rock-salt TmAs: theory against experiment

Lattice constant a. Calculations give 5.725 Å with optB88-vdW, 5.707 Å with PBEsol, 5.723 Å with PBE0, 5.691 Å with vdW-DF3-opt2, 5.594 Å with LDA, 5.696 Å with SCAN, 5.778 Å with rVV10, 5.756 Å with BEEF-vdW, 5.716 Å with r2SCAN, 5.713 Å with r2SCAN0, 5.791 Å with B3LYP, 5.738 Å with PBE, 5.722 Å with HSE06 and 5.669 Å with PBE+D3. Measurements give 5.711 Å (NaCl type).

Formation energy. Calculations give -1.79 eV/atom with r2SCAN, -1.563 eV/atom with rev-vdW-DF2, -1.542 eV/atom with PBEsol, -1.547 eV/atom with PBE+D3, -1.572 eV/atom with vdW-DF-cx, -1.497 eV/atom with BLYP, -1.513 eV/atom with AM05, -1.51 eV/atom with PBE, -1.719 eV/atom with HSE06, -1.819 eV/atom with r2SCANh, -1.463 eV/atom with revPBE, -1.74 eV/atom with PBE0, -1.806 eV/atom with r2SCAN+D3 and -1.575 eV/atom with LDA. Measurements give -72.8 kcal/mol, or -1.58 eV/atom (formation enthalpy, NaCl structure).

Volume. Calculations give 23.38 Å³/atom with r2SCAN, 23.23 Å³/atom with PBEsol, 23.43 Å³/atom with PBE0, 22.62 Å³/atom with AM05, 22.77 Å³/atom with PBE+D3, 23.74 Å³/atom with PET-OMat-S (machine-learned potential), 21.88 Å³/atom with LDA, 23.15 Å³/atom with rev-vdW-DF2, 24.12 Å³/atom with revPBE, 22.3 Å³/atom with HSE06+D3, 23.42 Å³/atom with HSE06, 22.85 Å³/atom with MS2, 23.61 Å³/atom with PBE and 23.01 Å³/atom with revTPSS. In the lab it is 23.28 Å³/atom (diffraction).